Calculated properties

Experiment gives BaS (Fm-3m) a band gap of 3.88 eV. GW (G0W0 from PBE) gives rock salt BaS (space group Fm-3m) a calculated bandgap energy of 3.51 eV.